{"formula": "TiN(111) with a complete O monolayer at the would-be N positions and 1/3 ML of H bound to O", "xc": "PBEsol on r2SCAN+rVV10 geometries", "remark": "an idealized termination", "vacuum work function [eV]": 3.56}
{"formula": "Al3 Ni2(011̄1) surface", "sg": "P3̄m1", "case": "outer planes as cut: Al/Ni/Al/Al at depths of 0.0/0.5/0.9/1.9 Å, axes: 4.0 × 4.0 × 4.9 Å", "xc": "rev-vdW-DF2", "remark": "not checked against measurements", "vacuum work function [eV]": 4.62}
{"formula": "nickel monoaluminide(210) surface", "sg": "Pm3̄m", "case": "outer planes as cut: Al/Ni/Al/Ni at depths of 0.0/0.6/1.3/1.9 Å", "xc": "r2SCAN+rVV10//rev-vdW-DF2", "remark": "not checked against measurements", "vacuum work function [eV]": 4.42, "observed": "NiAl (CsCl structure (B2), Pm-3m): work function 4.81 eV ((110) face, photoemission low-energy cutoff)"}
{"formula": "Rh2 Si1(001) surface", "sg": "Pnma", "case": "outer planes as cut: Rh/Si/Rh/Rh at depths of 0.0/0.7/0.9/2.0 Å, axes: 5.5 × 3.9 × 7.4 Å", "xc": "optB88-vdW//rev-vdW-DF2", "remark": "not checked against measurements", "vacuum work function [eV]": 4.95}
{"formula": "elemental ruthenium(303̄1) surface", "sg": "P6₃/mmc", "case": "non-reconstructed, misoriented from (101̄0), terraces capped by a narrowly spaced plane pair, second most energetically favorable edge termination at the PBEsol level, its lowest-coordination site being Ru with 6 nearest neighbors", "xc": "r2SCAN+rVV10 on rescaled PBEsol geometries", "remark": "not checked against measurements; run without spin, though a magnetic state lies lower", "vacuum work function [eV]": 4.53, "observed": "Ru (hcp, P63/mmc): work function 4.71 eV (298 K)"}
{"formula": "In-doped Ta(110) with 0.25 ML In substituted in the surface layer", "xc": "r2SCAN+rVV10", "remark": "the added element's arrangement is assumed", "vacuum work function [eV]": 4.57}
{"formula": "rhodium monosilicide(111) surface", "sg": "Pnma", "case": "outer planes as cut: Si/Rh/Si2/Rh at depths of 0.0/0.2/0.3/0.4 Å, axes: 5.6 × 3.1 × 6.4 Å", "xc": "r2SCAN+rVV10//rev-vdW-DF2", "remark": "not checked against measurements", "vacuum work function [eV]": 4.73}
{"formula": "CoSi2", "sg": "Fm-3m", "case": "(221) surface, outer planes as cut: Si2/Co/Si2/Co at depths of 0.0/0.4/0.9/1.3 Å", "xc": "rev-vdW-DF2", "remark": "not checked against measurements", "vacuum work function [eV]": 5.21, "observed": "CoSi2 (Fm-3m): work function 4.55 eV (polycrystal)"}
{"formula": "Rh(111) with a quarter monolayer of S", "xc": "RPBE", "remark": "the added element's arrangement is assumed", "vacuum work function [eV]": 5.15}
{"formula": "Mo", "sg": "Im-3m", "case": "(210) surface, unreconstructed, vicinal to (110)", "xc": "LDA on rescaled PBEsol geometries", "remark": "not checked against measurements", "vacuum work function [eV]": 4.39, "observed": "Mo (Im-3m): work function 4.53 eV"}
{"formula": "Ni2Si", "sg": "Pnma", "case": "(110) surface, outer planes as cut: Ni/Ni/Si/Si at depths of 0.0/0.4/0.5/0.7 Å, axes: 5.0 × 3.7 × 7.0 Å", "xc": "optB88-vdW//rev-vdW-DF2", "remark": "not checked against measurements", "vacuum work function [eV]": 5.02, "observed": "Ni2Si (Pnma): work function 4.94 eV"}
{"formula": "trimolybdenum silicide(110) surface", "sg": "Pm3̄n", "case": "outer planes as cut: Mo2/Si2/Mo2/Mo2 at depths of 0.0/0.9/1.7/2.6 Å", "xc": "rev-vdW-DF2", "remark": "not checked against measurements", "vacuum work function [eV]": 4.18}
{"formula": "Cu(100) under 1.5% of biaxial compression", "xc": "RPBE", "vacuum work function [eV]": 4.32}
{"formula": "Ta-doped Co(0001) with 0.25 ML Ta substituted in the surface layer", "xc": "RPBE", "remark": "the added element's arrangement is assumed", "vacuum work function [eV]": 4.64}
{"formula": "NbAl3", "sg": "I4/mmm", "case": "(100) surface, axes: 3.8 × 3.8 × 8.6 Å", "xc": "r2SCAN+rVV10//rev-vdW-DF2", "remark": "not checked against measurements", "vacuum work function [eV]": 4.45}
{"formula": "rhodium aluminide(110) surface", "sg": "Pm3̄m", "xc": "optB88-vdW//rev-vdW-DF2", "remark": "not checked against measurements", "vacuum work function [eV]": 5.04}